Compound	Symmetry	Case	Theory	Remark	Result	observed
half-Heusler NiSbSc	-	+2.4% uniaxial strain along [001]	PET-OMat-S+D3(BJ) (machine-learned potential)	-	atomic volume 18.5 Å³ per atom	-
Ga	Cmce	-	WC	-	atomic volume 19.6 Å³ per atom	volume 19.59 Å³/atom (diffraction)
Ag3Rh	Pm-3m, No. 221	-	DFT (PBEsol)	-	theoretical density 11.22 g/cm^3; mean distance to the closest neighbouring atom 2.815 angstrom; unit-cell parameter a 3.981 angstrom; average distance from Rh to its 12 nearest neighbors 2.815 angstrom; average distance from Ag to its 12 nearest neighbors 2.815 angstrom	-
C2Mo2NTa	P-3m1, No. 164	-	DFT (PBEsol)	-	electronic density of states near the Fermi level (within about 0.2 eV) 0.469 states/eV per atom; G_H 149.7 GPa; modulus of elasticity (Hill average) 392.1 GPa; elastic stiffness coefficient c11 587.3 GPa; elastic stiffness coefficient c12 208.6 GPa; elastic stiffness coefficient c13 253.7 GPa	-
TiSiC2	P-4m2	+1% biaxial strain in the (110) plane	DFT (PBEsol)	-	calculated band-gap energy 0.30 eV	-
BeK4Sb2	R-3m, No. 166	-	DFT (PBEsol)	-	theoretical density 2.456 g/cm^3; mean distance to the closest neighbouring atom 2.998 angstrom; unit-cell parameter a 5.880 angstrom; unit-cell edge length c 27.70 angstrom; average distance from the Sb site to its first coordination shell 2.274 angstrom	-
Mg2Te3Zn	I-4m2, No. 119	-	DFT (PBEsol)	-	bulk modulus K 40 GPa	-
hcp Cd	P63/mmc, No. 194	-	vdW-DF-C09	without LO-TO splitting	ω_max(Γ) 129 cm^-1	-
C2V	P6/mmm, No. 191	on the lattice of VB2	PW91	-	electronic density of states near the Fermi level (within about 0.2 eV) 0.683 states/eV per atom; mean Fermi velocity ⟨v_F⟩ 5.442 10⁵ m/s; maximum spin magnetic moment on a single atom 0.000 μB	-
B3N2P	I-4m2	-	PET-MAD-S 1.6 (machine-learned potential)	-	bulk modulus K 252 GPa	-
CNTi2	P-6m2, No. 187	-	PW91	-	electronic density of states near the Fermi level (within about 0.2 eV) 0.356 states/eV per atom; mean Fermi velocity ⟨v_F⟩ 4.469 10⁵ m/s	-
CsCl-type AuMg	-	-	PET-OMAD-S (machine-learned potential)	-	atomic volume 17.2 Å³ per atom	volume 17.31 Å³/atom (diffraction)
nickeline (AsNi)	-	-	LDA (VWN)	-	electronic density of states near the Fermi level (within about 0.2 eV) 0.556 states/eV per atom; mean Fermi velocity ⟨v_F⟩ 5.768 10⁵ m/s	-
L10 AgPd	-	-	PET-OMAD-S (machine-learned potential)	-	bulk modulus K 148 GPa	-
PtS	P42/mmc	at 16 GPa	DFT (r2SCAN)	-	calculated band-gap energy 0.73 eV	PtS (P42/mmc) at ambient pressure: optical gap 0.8 eV (300 K, direct)
matlockite-type FISr	-	-	hybrid DFT (HSE06)	-	calculated E_g^dir 5.543 eV	-
MgO	Fm-3m, No. 225	+3% shear strain between [001] and [110]	PBE+D4	-	hole effective mass (harmonic mean over directions) 0.879 m₀; strain energy 3.864 meV per atom; tangential stress 4.413 GPa	-
BeSeTeZn	P3m1, No. 156	-1.5% biaxial strain in the (0001) plane	DFT (PBEsol)	-	out-of-plane strain ε_⊥ for the (0001) orientation 0.680 %	-
NNaZn	F-43m, No. 216	-	DFT (PBEsol)	-	wavenumber of the lowest-lying optical phonon at the Brillouin zone centre (negative if imaginary) 225.2 cm^-1	-
CaTl	R-3m, No. 166	-	PET-OMAD-S (machine-learned potential)	-	bulk modulus K 35 GPa	-
MoTa	Pm-3m, No. 221	-	AM05	-	electronic density of states near the Fermi level (within about 0.2 eV) 0.590 states/eV per atom; mean Fermi velocity ⟨v_F⟩ 7.958 10⁵ m/s	-
BaGaGeH	P3m1, No. 156	-	DFT (PBEsol)	-	G_H 38.69 GPa; modulus of elasticity (Hill average) 91.84 GPa; elastic stiffness coefficient c11 122.7 GPa; elastic stiffness coefficient c12 23.60 GPa; elastic stiffness coefficient c13 26.13 GPa	-
Ca3Al2Si2	Immm	-	DFT (r2SCAN)	-	ΔH_f -0.49 eV per atom	-
AgGaPtRu	F-43m, No. 216	-	PET-OMAD-S (machine-learned potential)	without LO-TO splitting	ω_max(Γ) 218 cm^-1	-